We ran HSE06 hybrid DFT on Li2NiBr5 [Cm, monoclinic] (+1.6% (010) biaxial strain, out-of-plane dimension fixed) and found that its highest spin magnetic moment among all atomic sites is 1.004 Bohr magnetons.
We ran HSE06 hybrid DFT on LaCuSb2O7Cl [P4/mmm, tetragonal] and found that its highest spin magnetic moment among all atomic sites is 0.786 Bohr magnetons.
When MnS6F2 [C2/m, monoclinic] (-2.4% (010) biaxial strain) is calculated with rev-vdW-DF2, the highest spin magnetic moment among all atomic sites is 4.437 Bohr magnetons, the strain-induced change in total energy is 6.552 meV atom⁻¹ and the ⟨σ_∥⟩ (tension positive) is -2.241 GPa.
We ran r2SCAN meta-GGA on KNi4O5F [Cmmm, orthorhombic] and found that its highest spin magnetic moment among all atomic sites is 1.490 Bohr magnetons.
We ran rMS-RPBEl on W2Fe3Si [P63/mmc, hexagonal] (FM configuration) and found that its highest spin magnetic moment among all atomic sites is 1.669 Bohr magnetons.
When CsRbNiBr5 [Imm2, orthorhombic] (lattice parameters set to CsRbNiCl5 values) is calculated with HSE06 hybrid DFT, the highest spin magnetic moment among all atomic sites is 1.094 Bohr magnetons.
When MgCdCoAs2O8 [P1] (+1.6% biaxial strain in the (001) plane) is calculated with AM05, the highest spin magnetic moment among all atomic sites is 2.585 Bohr magnetons.
We ran DD-r2SCANH on β-oxygen (O) and found that its highest spin magnetic moment among all atomic sites is 0.871 Bohr magnetons.
When ZrCrSb [Pnma] (+1.6% uniaxial strain along [010], other dimensions held) is calculated with DFT (PBEsol), the highest spin magnetic moment among all atomic sites is 2.568 Bohr magnetons, the strain-induced change in total energy is 2.705 meV atom⁻¹ and the longitudinal stress in uniaxial tension (+) or compression (−) is 2.872 GPa.
When SrCu3O4 [Cmmm] is calculated with r2SCAN-L, the highest spin magnetic moment among all atomic sites is 0.482 Bohr magnetons.
When SrMnCl4 [P2/m, monoclinic] (lattice parameters set to CaMnCl4 values) is calculated with DFT (PBEsol), the highest spin magnetic moment among all atomic sites is 4.319 Bohr magnetons.
When Mg2ScCrO6 [C2/m, monoclinic] is calculated with HSE06 hybrid DFT, the highest spin magnetic moment among all atomic sites is 1.227 Bohr magnetons.
We ran r2SCAN meta-GGA on Ag2MnGeO5 [P4/nmm] and found that its highest spin magnetic moment among all atomic sites is 3.750 Bohr magnetons.
We ran DFT (PBEsol) on UPt [Cmcm, orthorhombic] (+3.6% (001) biaxial strain, out-of-plane dimension fixed) (remark: doubtful: a label or description may not fit the structure that was computed) and found that its highest spin magnetic moment among all atomic sites is 1.061 Bohr magnetons.
When CuBr2 [Pa-3, cubic] is calculated with DFT (PBEsol) (remark: doubtful), the highest spin magnetic moment among all atomic sites is 0.185 Bohr magnetons. When CuBr2 (C2/m) is measured, the ordered moment is 0.39 μB (for Cu, 1.8 K, neutron powder diffraction).
We ran HSE12 on K2PuCl6 [C2/m] and found that its highest spin magnetic moment among all atomic sites is 4.233 Bohr magnetons.
When monoclinic double perovskite Sr2CrSbO6 [C2/m, monoclinic] (FM configuration) is calculated with DFT (PBEsol), the highest spin magnetic moment among all atomic sites is 2.712 Bohr magnetons. Experiment gives Sr2CrSbO6 (P-1) an ordered moment of 2.368 μB (for Cr, 2 K, neutron powder diffraction).
We ran rMS-RPBEl on TlCdCrI6 [P312, trigonal] and found that its highest spin magnetic moment among all atomic sites is 3.083 Bohr magnetons.
When rhombohedral BiFeO3 [R3c] (+5.4% shear strain between [0001] and [11-20]) is calculated with DFT (PBEsol), the highest spin magnetic moment among all atomic sites is 3.508 Bohr magnetons, the strain-induced change in total energy is 4.000 meV atom⁻¹ and the τ_shear is 1.957 GPa. In experiments on unstrained BiFeO3 (R3c), the ordered moment is 3.8 μB (for Fe, approximate).
When C6H18Cr2N12 [R-3, rhombohedral] (external pressure of 1 GPa) is calculated with DFT-LDA, the highest spin magnetic moment among all atomic sites is 2.921 Bohr magnetons.
We ran BLYP on Rb2MnBr4 [Fmmm, orthorhombic] (-1% uniaxial deformation along [001]) and found that its highest spin magnetic moment among all atomic sites is 4.463 Bohr magnetons.
When SnB2VO6 [R-3, rhombohedral] (-2.4% uniaxial deformation along [0001]) is calculated with PBEsol+U, the highest spin magnetic moment among all atomic sites is 1.034 Bohr magnetons.
We ran r2SCAN meta-GGA on CdCr2VO6 [R3] (+2% uniaxial strain along [11-20]) and found that its highest spin magnetic moment among all atomic sites is 2.576 Bohr magnetons and its longitudinal stress in uniaxial tension (+) or compression (−) is 2.940 GPa.
When MnBAsO [Pmc21, orthorhombic] is calculated with DFT-LDA, the highest spin magnetic moment among all atomic sites is 3.488 Bohr magnetons.